Q: What does PET-MAD-S 1.6 (machine-learned potential) give for Cu2S4SnZn (space group Ama2, orthorhombic)?
A: The heat of formation is -0.5 eV per atom.
As measured, Cu2S4SnZn (I-4) has a formation enthalpy of -467.6 kJ/mol, or -0.6058 eV/atom.

Task: estimate the HSE06 result for Al2AuPd6 (space group Fmmm, orthorhombic).
Answer: heat of formation -0.7 eV per atom

Task: estimate the HSE06 result for Al5N2P2Sb (space group I-4m2) (remark: doubtful: it includes the strain energy of another functional's geometry).
Answer: heat of formation -0.6 eV per atom

Task: estimate the r²SCAN+D3(BJ)-ATM result for NbO3Rb (space group R3m, rhombohedral).
Answer: heat of formation -2.7 eV per atom